DFT results

With GW (G₀W₀@PBE), we obtain for Zr2PtNiSn2 (space group R3m, no. 160) (+1.5% uniaxial strain along [1-100]) a theoretical energy band gap of 0.92 eV.
Calculations on PbSi4C5 (space group R3m, no. 160) with DFT-PBE yield a theoretical energy band gap of 0.44 eV.
Measurements on In0.5Ga1.5O3 (alloy, monoclinic beta-Ga2O3 type (dominant), C2/m) find a band gap of 4.55 eV (film). With HSE06@PBE, we obtain for Ga3InO6 (space group Cm) (at 4 GPa) a theoretical energy band gap of 3.19 eV.
Calculations on Cs2LiAlH6 (space group Fm-3m) with GW (G₀W₀@PBE) yield a theoretical energy band gap of 4.10 eV.
When S (Fddd) is measured, the band gap is 2.6 eV (300 K). Calculations on S (space group P3_221, no. 154) with r2SCAN+D3(BJ) yield a theoretical energy band gap of 2.22 eV.
Calculations on HfVS4 (space group C2/m) (spins ferromagnetic) with DFT-PBE yield a theoretical energy band gap of 0.00 eV.
Calculations on W3TaSi5 (space group Cm, no. 8) with DFT (LDA) yield a theoretical energy band gap of 0.00 eV.
With B3PW91, we obtain for CdHgTe2 (space group R3m) a theoretical energy band gap of 0.53 eV.